NbTi3Si4 (space group No. 25) by PET-OMat-S (machine-learned potential) -> volume per atom 15.3 Å³ per atom
Ga3Sn (space group Pm-3m) by r²SCAN -> volume per atom 20.5 Å³ per atom
Te2Se (space group Cmcm) by r2SCAN+D3(BJ) -> volume per atom 31.3 Å³ per atom
Ag2CdSiS4 (space group Pmn21) by PBEsol -> volume per atom 21.5 Å³ per atom
Zr3TiO8 (space group No. 215), -1.6% (001) biaxial strain by PBEsol -> volume per atom 10.5 Å³ per atom
MgZn3Te4 (space group No. 215), -1.5% (110) biaxial strain by MACE-MPA-0+D3(BJ) (machine-learned potential) -> volume per atom 29.3 Å³ per atom
La2PtAuZn4 (space group Amm2) by HSE06 -> volume per atom 20.6 Å³ per atom
CuAu-ordered AgInSe2 (space group No. 115) by PET-MAD-S 1.6 (machine-learned potential) -> volume per atom 27.9 Å³ per atom [observed: AgInSe2 (I-42d): volume 27.27 Å³/atom (diffraction)]
ZnCo2In (space group No. 123) by rMS-RPBEl -> volume per atom 13.3 Å³ per atom
Cu2InAlS4 (space group No. 121), -1.5% uniaxial strain parallel to [001] by PET-OMAD-S (machine-learned potential) -> volume per atom 19.3 Å³ per atom
Ga2Se2S (space group Cm) by r2SCAN+rVV10 -> volume per atom 22.2 Å³ per atom
TaPd2Al (space group No. 123), +1% (001) biaxial strain by PET-OMat-S (machine-learned potential) -> volume per atom 15.5 Å³ per atom